First-principles data

* Ti [Im-3m]: PBE mass per unit volume 4.603 g/cc, ⟨dNN⟩ 2.820 angstrom, lattice parameter along the a axis 3.256 angstrom, average distance from the Ti site to its 8 nearest neighbors 2.820 angstrom; vs measured: density = 4.35 g/cm³ (β (bcc)), a = 3.32 Å (BCC, above 882 C)
* ordered W0.5Mo0.5S2, sheet, at the lattice parameters of WMoSe4: PBE valence band maximum below the vacuum level 5.6 eV
* Sn4S3Se3Te2 [P3m1]: MACE-MPA-0 (machine-learned potential) (remark: doubtful: it includes the strain energy of another functional's geometry) formation energy -0.1 eV atom⁻¹
* InAl5N6 (indium aluminum nitride) [P3m1], pressure: 5 GPa: PBEsol (remark: without LO-TO splitting) ω_max(Γ) 862 cm-1
* Zr2InBiTe2 (zirconium indium bismuth telluride) [P-4m2]: PBE (remark: doubtful) DOS near EF (about ±0.2 eV) 0.243 states/eV per atom
* Fe3Co2Mn [P-3m1], on the lattice of Fe3Co2Pt: WC magnetization M 2.2 μ_B/atom
* SrBiO2I [Cmcm], +1% isotropic strain within the (010) plane: SevenNet-0 (machine-learned potential) total energy per atom referenced to zero strain 1.425 meV per atom, average in-plane stress (tensile positive) 0.932 GPa
* ordered Mg0.75Cd0.25F2 [Pmmm], at the lattice parameters of Mg3ZnF8: PBEsol ⟨dNN⟩ 1.946 angstrom, average distance from the Cd site to its 6 nearest neighbors 2.119 angstrom
* Ba2CoMoO6 [Fm-3m], at 10 GPa: vdW-DF2 magnetization M 0.3 μ_B/atom
* LiMgBi intermetallic [P4/nmm]: PET-OMat-S (machine-learned potential) mean atomic volume 23 A^3/atom
* ordered Sc0.8Al0.2N [R-3m], +1.2% [11-20]/[1-100] shear strain: PBE total energy per atom referenced to zero strain 0.730 meV per atom, σ_shear 1.780 GPa
* 3C-SiC [F-43m]: optB88-vdW C44 248.1 GPa, VRH Poisson's ratio 0.145, HV (empirical estimate) 29.54 GPa, polycrystalline longitudinal elastic wave velocity vl 12.18 km s⁻¹, S-wave velocity of the polycrystalline material 7.845 km s⁻¹, Debye temperature (elastic) 1172 K; vs measured: C44 = 256 GPa (zinc blende (3C, beta), quoted earlier experiment), Poisson's ratio = 0.16 (beta, ceramic, sintered, about 93% dense), microindentation hardness = 25.5 GPa (β), longitudinal speed of sound = 11.2 km/s (cubic), Debye temperature = 1200 K (3C, 300 K); SiC (phase not stated): transverse speed of sound = 7.8 km/s (ceramic, armour-grade tile, density 3.154 g/cm3, ultrasonic)
* BaCaGa2Bi2 intermetallic [P2/m], +2.4% [100] uniaxial strain: PBE DOS near EF (about ±0.2 eV) 0.363 states/eV per atom
* SnLaSbTe4, sheet: PBEsol hole effective mass (harmonic mean over directions) 0.281 m0
* GeBi2Te4, sheet, +1% uniaxial strain along a shortest lattice vector: PW91 electron affinity χ 4.2 eV
* Eu4Al2Si3 (europium aluminum silicide) [P6_3/mmc]: PBE+U magnetization M 3.3 μ_B/atom